Calculated properties

At the PBEsol level, orthorhombic disodium peroxide (NaO) (Immm, #71) ((010)-plane biaxial strain: -3.6%) shows a m<sub>e</sub>* of 0.75 m₀. At the PBEsol level, Cd5Ga3 (Pmmm) (+1% biaxial strain in the (010) plane) shows a volume per atom of 20.3 Å³/atom. When unstrained GeO2 (P42/mnm) is measured, the electronic permittivity is 4.4 (along c). According to PBEsol, ideal β-cristobalite germanium oxide (Fd-3m, #227) (constrained to the TiO<sub>2</sub> lattice) (remark: doubtful) has a wavenumber of the lowest-lying optical phonon at the Brillouin zone centre (negative if imaginary) of 55.96 cm⁻¹ and an orientationally averaged electronic relative permittivity ε<sub>r</sub>,∞ of 2.983. Experimentally, As2Te3 (C2/m) has a volume of 28.45 Å³/atom (diffraction). At the r²SCAN+D3(BJ) level, α-As2Te3 (C2/m) shows a volume per atom of 29.1 Å³/atom. According to PBE+D3(BJ), WMo3Se8 (Pmm2) has a volume per atom of 19.7 Å³/atom. At the HSE06 level, monoclinic potassium hexachlorostannate(IV) shows a calculated minimum direct band gap of 4.218 eV. According to SevenNet-0 (machine-learned potential), Nb2TiWO8 (Cm) (-0.75% uniaxial strain along [001]) has an E<sub>strain</sub> of 0.397 meV atom⁻¹ and a uniaxial stress (+ tensile, − compressive) of -0.893 GPa. Experimentally, SnO2 (rutile, P42/mnm) has a highest zone-centre phonon of 779.2 cm⁻¹ (powder, Raman). At the revPBE+D3(BJ) level, anatase-type stannic oxide (remark: without LO-TO splitting) shows a highest Γ-point phonon frequency of 715 cm⁻¹. At the HSE06 level, VFeP2S6 (C2) (+1% biaxial strain in the (001) plane) shows a calculated electronic band gap of 2.28 eV. According to MACE-MPA-0 (machine-learned potential), tetragonal ordered SrHf<sub>0.5</sub>Ti<sub>0.5</sub>O<sub>3</sub> (I4/m, #87) has a volume per atom of 13.1 Å³/atom. According to PBE, hexagonal HfMn<sub>2</sub> (P6<sub>3</sub>/mmc, #194) has a DOS within ~0.4 eV of E<sub>F</sub> of 1.272 states/eV per atom. According to SCAN, GaSb (R-3m) (at 2 GPa) has a DOS within ~0.2 eV of E<sub>F</sub> of 0.484 states/eV per atom and a mean Fermi velocity ⟨v<sub>F</sub>⟩ of 13.54 10⁵ m/s. According to r2SCAN, monoclinic La<sub>2</sub>Mn<sub>3</sub>Ir<sub>3</sub>Ge<sub>4</sub> (P2/m, #10) (+1.5% biaxial strain parallel to (001), zero out-of-plane strain) has a magnetic moment per atom of 0.77 Bohr magnetons per atom. According to r2SCAN, orthorhombic GeAs<sub>2</sub>S<sub>2</sub>Te<sub>2</sub> (Imm2, #44) (under 4 GPa) has a calculated electronic band gap of 0.00 eV. At the BLYP level, orthorhombic WTi<sub>3</sub>Si<sub>4</sub> (Pmm2, #25) shows a DOS within ~0.2 eV of E<sub>F</sub> of 0.524 states/eV per atom. At the PBE level, rhombohedral ordered CdS<sub>0.6</sub>Se<sub>0.4</sub> (R3m, #160) shows a volume per atom of 27.6 Å³/atom.